{"compound": "NaLiBe2As2", "space_group": "P-3m1", "system": "neutral v_{Na} defect, 54-atom cell, from the pure elements", "method": "HSE", "remark": "doubtful: it includes the strain energy of another functional's geometry", "ΔE_f [eV]": 2.46}
{"compound": "HfIrIn", "space_group": "P-62m", "method": "PET-MAD-S 1.6 (machine-learned potential)", "single-crystal elastic constant C44 [GPa]": 98.20, "Poisson's ratio from the Hill-averaged bulk and shear moduli": 0.314, "longitudinal sound velocity v_l (polycrystalline) [km s⁻¹]": 4.045, "speed of sound (shear waves, polycrystal) [km s⁻¹]": 2.105, "θ_D from elastic constants [K]": 265.6}
{"compound": "cristobalite-type PNO", "space_group": "I212121", "system": "neutral v_{N} defect, 48-atom cell", "method": "r2SCAN+rVV10", "total spin magnetic moment of the cell [Bohr magnetons]": 1, "largest single-site spin moment (m_max) [Bohr magnetons]": 0.121}
{"compound": "orthorhombic YInO3", "system": "Ga_{In} defect, 12.5% Ga", "observed": "undoped YInO3 (P63cm): band gap = 3.8 eV (powder, diffuse reflectance edge)", "method": "HSE", "calculated largest energy gap near the Fermi level [eV]": 4.383, "calculated gap between the highest occupied and lowest unoccupied levels [eV]": 4.383}
{"compound": "AgSbS2", "space_group": "P2/c", "observed": "AgSbS2 (phase not stated): band gap = 1.73 eV", "method": "HSE", "calculated E_gap [eV]": 1.32}
{"compound": "CrRu6Pd2", "space_group": "Immm", "method": "r²SCAN", "remark": "doubtful: it includes the strain energy of another functional's geometry", "energy of mixing ΔE_mix (reference states: CrRu8 and CrPd8, both in space group I4/mmm) [meV atom⁻¹]": 58.00}
{"compound": "Hf6O", "space_group": "P-31m", "system": "neutral v_{O} defect, 28-atom cell", "method": "GGA-PBEsol", "D(E) averaged from about 0.4 eV below to about 0.4 eV above E_F [states/eV per atom]": 0.706}
{"compound": "LiLaAg2P2", "system": "(10-10) film, about 15 Å thick (on the ordered crystal's own axes), with Au for the outermost Ag", "method": "AM05", "electron affinity χ [eV]": 3.18}
{"compound": "TiMoAl4(001) slab", "space_group": "Imma", "system": "12.1 Å film", "method": "LDA", "D(E) averaged from about 0.2 eV below to about 0.2 eV above E_F [states/eV per atom]": 0.645, "largest single-site spin moment (m_max) [Bohr magnetons]": 0.000}
{"compound": "Zr2TiMoC4", "space_group": "P-1", "system": "P substituting for C (next to 2 Mo, 1 Ti and 3 Zr), 1 in 16", "method": "HSE", "substitution energy [eV]": 0.09}
{"compound": "NdVO4", "space_group": "I41/amd", "method": "r²SCAN", "D(E) averaged from about 0.4 eV below to about 0.4 eV above E_F [states/eV per atom]": 0.474, "spin polarization near E_F [%]": 100, "largest single-site spin moment (m_max) [Bohr magnetons]": 2.669}
{"compound": "RuCo2NiAl4", "space_group": "C2", "system": "Mn_{Ru} defect, 1 in 4", "method": "r²SCAN", "remark": "doubtful: the cells may be in different spin or electronic states, so their differences needn't come from the stated change", "D(E) averaged from about 0.4 eV below to about 0.4 eV above E_F [states/eV per atom]": 0.321, "spin polarization near E_F [%]": 24.62, "total spin magnetic moment of the cell [Bohr magnetons]": 7.176}